[HSEsol] wurtzite CdTe, at p = 4 GPa: calculated band gap = 1.82 eV; vs measured: CdTe (P63mc): band gap 1.47 eV (film, UV-Vis absorption)
[HSE06+D3(BJ)] PtNiSe₄ [C2/m, no. 12]: calculated band gap = 0.00 eV